Computed values

Sn$_{4}$SeS$_{3}$Te$_{4}$ [Cm, #8] by vdW-DF-cx → D(E) averaged from about 0.4 eV below to about 0.4 eV above E$_{F}$ 0.253 states/eV per atom
Zr$_{3}$TiPd$_{12}$ [P$\bar{3}$m1, #164] by MS-PBEl → D(E) averaged from about 0.4 eV below to about 0.4 eV above E$_{F}$ 0.231 states/eV per atom
Mg2Mo4NiRh5 [I4/mmm], +2% biaxial strain in the (001) plane by DFT-PBEsol → D(E) averaged from about 0.4 eV below to about 0.4 eV above E$_{F}$ 0.724 states/eV per atom, mean biaxial stress (tension positive) 6.278 GPa
CuSeO$_{3}$ [P2$_{1}$/m, #11] by DFT-PBEsol → D(E) averaged from about 0.4 eV below to about 0.4 eV above E$_{F}$ 0.455 states/eV per atom, degree of spin polarisation around E$_{F}$ -17.06 %, highest spin moment of any atom 0.377 μ_B; vs lab value: CuSeO3 (P21/c): ordered moment = 0.73 μB (for Cu, the larger of two copper sites' moments, at 1.5 K, by neutron diffraction, on a powder and a single crystal)
HfCoSi [Pnma, #62], (001)-plane biaxial strain: +1.2% by MS-B86bl → D(E) averaged from about 0.4 eV below to about 0.4 eV above E$_{F}$ 0.654 states/eV per atom
CoNi$_{3}$Si$_{4}$ [Pmc2$_{1}$, #26], (001)-plane biaxial strain: -1.5% by DFT-PBEsol → D(E) averaged from about 0.4 eV below to about 0.4 eV above E$_{F}$ 0.282 states/eV per atom, mean biaxial stress (tension positive) -4.261 GPa
MgPt$_{2}$Ni [P4/mmm, #123], magnetic moments reversed on every other (100) plane by DFT-HSE06 → D(E) averaged from about 0.4 eV below to about 0.4 eV above E$_{F}$ 0.359 states/eV per atom, highest spin moment of any atom 1.019 μ_B
TiNbCo$_{2}$Cu [Pmc2$_{1}$, #26] by DFT (LDA) → D(E) averaged from about 0.4 eV below to about 0.4 eV above E$_{F}$ 0.860 states/eV per atom